calcium chlorite (Ca(ClO$_{2}$)$_{2}$) (space group C2, no. 5)
functional: DFT-r2SCAN
calculated energy band gap: 3.1 eV

CdInPS (space group Pmn2$_{1}$, no. 31)
functional: DFT-HSE06
calculated energy band gap: 1.5 eV

cubic perovskite thallium manganese trichloride
functional: DFT-HSE06
calculated energy band gap: 4.9 eV

LaAgSe$_{2}$ (space group P$\bar{4}$2$_{1}$m, no. 113)
functional: DFT-r2SCAN
calculated energy band gap: 1.5 eV

Li$_{5}$AlS$_{4}$ (space group P2$_{1}$/m, no. 11)
functional: DFT-HSE06
calculated energy band gap: 4.7 eV

RbKSe3 (space group Cmc21)
functional: DFT-HSE06
calculated energy band gap: 1.5 eV

lithium nitride hydride (Li$_{4}$NH) (space group P3m1, no. 156)
functional: DFT-HSE06
calculated energy band gap: 0.5 eV

Rb$_{2}$LiAlF$_{6}$ (space group P4/mmm, no. 123)
functional: DFT-r2SCAN
calculated energy band gap: 7.8 eV

Cd₃AsBr₃ (space group Pm)
functional: DD-RSH-CAM with spin-orbit coupling
calculated energy band gap: 2.4 eV

Li$_{2}$RuSi (space group R$\bar{3}$m, no. 166)
functional: DFT-r2SCAN
calculated energy band gap: 0.0 eV

TiMoH$_{4}$ (space group R$\bar{3}$m, no. 166)
functional: DFT-r2SCAN
calculated energy band gap: 0.0 eV

Li2CuO2 (space group C2/m)
functional: DFT-r2SCAN
calculated energy band gap: 1.1 eV

tin(II) tungstate (SnWO$_{4}$) (space group Cc, no. 9)
functional: DFT-HSE06
calculated energy band gap: 2.0 eV
experiment: SnWO4 (β (cubic), P213): band gap = 2.7 eV (direct, approximate)

NaLiZnO2 (space group P3m1)
functional: DD-r2SCANH with spin-orbit coupling
calculated energy band gap: 5.0 eV

Ca$_{3}$H$_{4}$Br$_{2}$ (space group I4/mmm, no. 139)
functional: DFT-HSE06
calculated energy band gap: 2.8 eV

ZrNCl (space group R-3m)
functional: HSE06+D3
calculated energy band gap: 2.7 eV
experiment: band gap = 2.5 eV

Rb$_{2}$BaO$_{2}$ (space group P$\bar{3}$m1, no. 164)
functional: DFT-HSE06
calculated energy band gap: 2.4 eV

TiBeB (space group Imma)
functional: DFT-PBE
calculated energy band gap: 0.0 eV

Ra2LaI2Br5 (space group P21/m)
functional: r2SCAN+rVV10
calculated energy band gap: 3.1 eV

TiTc (space group Pm-3m)
functional: DFT-PBEsol
calculated energy band gap: 0.0 eV

Cs$_{2}$K$_{7}$O$_{3}$I$_{3}$ (space group Cmmm, no. 65)
functional: r2SCAN+rVV10
calculated energy band gap: 0.8 eV

bismuth orthoniobate (BiNbO$_{4}$) (space group C2/c, no. 15)
functional: DFT-r2SCAN
calculated energy band gap: 2.9 eV
experiment: BiNbO4 (phase not stated): band gap = 3.5 eV

MgAuAs (space group Cmcm)
functional: DFT-HSE06
calculated energy band gap: 0.4 eV

SrPb$_{2}$Cl$_{6}$ (space group P31m, no. 157)
functional: DFT-HSE06
calculated energy band gap: 4.1 eV

Zn$_{2}$NBr (space group Pna2$_{1}$, no. 33)
functional: DFT-HSE06
calculated energy band gap: 3.4 eV
experiment: band gap = 3.28 eV

LiLu2CuTe4 (space group P21/m)
functional: DFT-HSE06
calculated energy band gap: 1.3 eV

cotunnite-type ZrO2 (space group Pnma)
functional: DD-r2SCANH with spin-orbit coupling
calculated energy band gap: 4.9 eV
experiment: ZrO2 (phase not stated): band gap = 5.8 eV (gate oxide)

Sn₃AsBr₃ (space group R3m)
functional: DD-RSH-CAM with spin-orbit coupling
calculated energy band gap: 1.0 eV

tungstic oxide (WO$_{3}$) (space group P31m, no. 157)
functional: DFT-r2SCAN
calculated energy band gap: 2.8 eV
experiment: WO3 (P21/c): band gap = 2.6 eV (bulk)

Li3NbO4 (space group I-43m)
functional: GW (G0W0 from r2SCAN)
calculated energy band gap: 6.4 eV

InAlP$_{2}$S$_{8}$ (space group P222, no. 16)
functional: DFT-HSE06
calculated energy band gap: 3.5 eV

ZnSbAs (space group Pna2$_{1}$, no. 33)
functional: r2SCAN+D4
calculated energy band gap: 1.1 eV